Simulation summary

crystal & space group & system & theory & remark & result & lab value \\
\hline
fct iron platinum & - & - & SCAN & - & density of states within about 0.2 eV of the Fermi level 0.600 states/eV per atom; mean Fermi velocity 5.592 10⁵ m/s; spin polarisation near the Fermi level -54.61 %; largest spin moment on one atom 3.264 μB & ordered moment = 2.8 μB (for Fe, by neutron diffraction, on a bulk sample) \\
Ge2 Sb1 V1 & R3m, no. 160 & under biaxial strain of -0.8% in the (0001) plane & DFT-PBE & - & density of states within about 0.2 eV of the Fermi level 0.753 states/eV per atom; mean Fermi velocity 2.547 10⁵ m/s & - \\
Ag2 Cu1 Sn1 & Pm, no. 6 & - & DFT-PBEsol & - & density of states within about 0.2 eV of the Fermi level 0.274 states/eV per atom & - \\
ordered TiSe$_{0.5}$S$_{0.5}$ & Pmc2$_1$, no. 26 & - & DFT (LDA) & - & density of states within about 0.2 eV of the Fermi level 0.534 states/eV per atom & - \\
MoGeSi & Cmmm & -2.4% uniaxial strain along [001] & optB88-vdW & - & density of states within about 0.2 eV of the Fermi level 0.166 states/eV per atom & - \\
Nb1 O6 Sb1 Sn2 & Pmm2, no. 25 & same cell size and shape as Pb$_2$SbNbO$_6$ & optB86b-vdW & - & density of states within about 0.2 eV of the Fermi level 0.228 states/eV per atom & - \\
ordered ZrSi$_{0.25}$Ge$_{0.75}$ & Pmm2, no. 25 & - & DFT-PBEsol & - & density of states within about 0.2 eV of the Fermi level 0.360 states/eV per atom & - \\
Bi1 In1 Mn3 Ti3 & Amm2, no. 38 & - & DFT (LDA) & - & density of states within about 0.2 eV of the Fermi level 0.934 states/eV per atom; spin polarisation near the Fermi level -3.16 %; largest spin moment on one atom 1.918 μB & - \\
Ag3 In3 Mg2 & P-6m2, no. 187 & under biaxial strain of -2.4% in the (0001) plane & DFT-PBE & - & density of states within about 0.2 eV of the Fermi level 0.290 states/eV per atom; energy relative to the unstrained cell 5.608 meV/atom; mean in-plane stress, positive in tension -1.672 GPa & - \\
Nb1 Sc1 Se4 & P-6m2, no. 187 & under biaxial strain of +2.4% in the (0001) plane & DFT (LDA) & - & density of states within about 0.2 eV of the Fermi level 1.174 states/eV per atom & - \\
Mo1 Pt1 Ti2 & Fm-3m, no. 225 & - & DFT-PBEsol & - & density of states within about 0.2 eV of the Fermi level 0.368 states/eV per atom; mean Fermi velocity 3.591 10⁵ m/s; shear modulus (Hill average) 96.22 GPa; Young's modulus (Hill average) 250.8 GPa; elastic constant C11 378.9 GPa; elastic constant C12 129.1 GPa & - \\
PdNi5Sn2 & Pmm2 & - & rev-vdW-DF2 & - & density of states within about 0.2 eV of the Fermi level 0.671 states/eV per atom & - \\
NiFe & C2/m & +1.5% biaxial strain in the (100) plane & DFT (LDA) & - & density of states within about 0.2 eV of the Fermi level 0.898 states/eV per atom; mean Fermi velocity 2.949 10⁵ m/s; spin polarisation near the Fermi level -62.32 %; largest spin moment on one atom 2.650 μB & unstrained Fe0.5Ni0.5 (alloy, Fm-3m): ordered moment = 2.6 μB (for Fe, neutron diffraction and magnetometry) \\
N2 V1 W1 & P3m1, no. 156 & [1-100]–[11-20] shear strain: +5.4% & PW91 & - & density of states within about 0.2 eV of the Fermi level 0.826 states/eV per atom; energy relative to the unstrained cell 7.488 meV/atom; shear stress 3.712 GPa & - \\
copper antimony diselenide & Pmn2$_1$, no. 31 & - & PBE+D3(BJ) & - & density of states within about 0.2 eV of the Fermi level 0.302 states/eV per atom & - \\
CaScGa8 & C2/m & - & optB88-vdW & doubtful & density of states within about 0.2 eV of the Fermi level 0.409 states/eV per atom & - \\
HfSi & Cmmm & - & optB88-vdW & - & density of states within about 0.2 eV of the Fermi level 0.448 states/eV per atom; mean Fermi velocity 5.122 10⁵ m/s & - \\
molybdenum monophosphide & P6$_3$/mmc, no. 194 & - & optB88-vdW & doubtful: it relaxed to a cell whose proportions differ from the given one's by over 8% & density of states within about 0.2 eV of the Fermi level 0.798 states/eV per atom; mean Fermi velocity 4.172 10⁵ m/s & - \\
Hf3ZrN4 & Pm-3m & - & AM05 & - & density of states within about 0.2 eV of the Fermi level 0.321 states/eV per atom & - \\
C1 N3 Ti4 & C2/m, no. 12 & under biaxial strain of +2% in the (010) plane, other dimensions fixed & DFT-PBEsol & - & density of states within about 0.2 eV of the Fermi level 0.392 states/eV per atom & - \\
Sb & Pm-3m & at 3 GPa & LAK & doubtful & density of states within about 0.2 eV of the Fermi level 0.453 states/eV per atom & - \\
Ge3SiC2 & P3m1 & at 4 GPa & DFT-r2SCAN & - & density of states within about 0.2 eV of the Fermi level 0.189 states/eV per atom & - \\
Au1 In1 Sb2 & R3m, no. 160 & - & revPBE & - & density of states within about 0.2 eV of the Fermi level 0.659 states/eV per atom; mean Fermi velocity 5.719 10⁵ m/s & - \\
Cd1 Pb1 Te2 & P-6m2, no. 187 & at p = 1.5 GPa & rev-vdW-DF2 & - & density of states within about 0.2 eV of the Fermi level 0.425 states/eV per atom & - \\
fluorite-type PtGa$_2$ & - & - & PBE+SOC & - & density of states within about 0.2 eV of the Fermi level 0.422 states/eV per atom; mean Fermi velocity 9.382 10⁵ m/s & - \\
C1 Ge1 Pb1 Si1 & Pm, no. 6 & under biaxial strain of +1% in the (001) plane & DFT-PBEsol & doubtful & density of states within about 0.2 eV of the Fermi level 0.217 states/eV per atom & - \\
Cu1 O1 Pt1 Se1 & R3m, no. 160 & under biaxial strain of -1.5% in the (10-10) plane, other dimensions fixed & DFT-PBEsol & - & density of states within about 0.2 eV of the Fermi level 0.602 states/eV per atom; energy relative to the unstrained cell 8.133 meV/atom; mean in-plane stress, positive in tension -6.316 GPa & - \\
C3 Ge1 Si4 & P-43m, no. 215 & - & DFT-PBE & doubtful & density of states within about 0.2 eV of the Fermi level 0.114 states/eV per atom & - \\
Re1 S4 Ta1 & P-6m2, no. 187 & at p = 1 GPa & optB86b-vdW & - & density of states within about 0.2 eV of the Fermi level 0.741 states/eV per atom & - \\
Fe2Co4InSb & R-3m & +6.75% shear strain between [11-20] and [1-100] & DFT-PBE & doubtful & density of states within about 0.2 eV of the Fermi level 0.709 states/eV per atom; spin polarisation near the Fermi level -49.53 % & - \\
B7 C1 Cr1 Mn1 & Pm, no. 6 & - & DFT (LDA) & - & density of states within about 0.2 eV of the Fermi level 0.321 states/eV per atom; spin polarisation near the Fermi level 6.72 %; largest spin moment on one atom 0.389 μB & - \\
Ta2 W1 & Fmmm, no. 69 & - & DFT-PBE & - & density of states within about 0.2 eV of the Fermi level 0.921 states/eV per atom; mean Fermi velocity 5.609 10⁵ m/s & - \\